Computed values

Task: estimate the G₀W₀@r2SCAN result for TlSmSe2 (R-3m) (start: r²SCAN) (remark: 4f levels left out).
Answer: minimum direct G0W0 band gap (r2SCAN starting point) 3.19 eV and ΔEg (direct minus fundamental, G0W0 from r²SCAN) 0.91 eV

Task: estimate the VASP (HSE06, coarse mesh) result for InAs under +0.5% strain.
Answer: log10 of the direct Auger recombination coefficient for electrons -26.90 cm⁶/s, direct hole Auger coefficient Cp (log10) -27.83 cm⁶/s and height of the lowest X or L conduction-band minimum 1.17 eV

Task: estimate the DFT (r2SCAN) result for a (331) slab of L21 Ni2CuSb (spin-restricted).
Answer: surface energy σ 1.23 J/m^2

Q: What does DFT (r2SCAN) give for CaCl2-type PtO2?
A: The theoretical density is 11.73 g/cm3, the E_compound − E_competing phases is -171 meV atom⁻¹ and the cohesive energy is 4.41 eV per atom.
When PtO2 (phase not stated) is measured, the density is 10200 kg/m³ (298 K).

Task: estimate the DFT code (PBEsol) result for Si: the Si(001) surface with 4 N and 2 H added, structure 8160f4.
Answer: net change in energy since the start -0.56 eV

Q: What does DFT (PBEsol) give for interstitial He in Ti5Nb5Ge6 (P-6)?
A: The binding energy Eb of one inserted He atom is -1.60 eV, the relaxation volume Ω_rel of an interstitial helium atom is 3.6 Å^3 and the change in the cell's net magnetic moment due to a single helium interstitial is 0.00 μB.

Q: What does DFT (r2SCAN) give for scheelite ZrGeO4?
A: The average volume per atom is 10.5 Å³ per atom.
Experiment gives ZrGeO4 (I41/a) a volume of 10.41 Å³/atom (diffraction).

Task: estimate the VASP (PBEsol with hybrid band edges) result for WS2, doped with 10^20.7 cm⁻³ Nb, grown at 1100 °C with anion share 0.65.
Answer: log10 of the hole concentration in cm⁻³ 20.70 and log₁₀ of the solute saturation concentration in cm⁻³ 20.42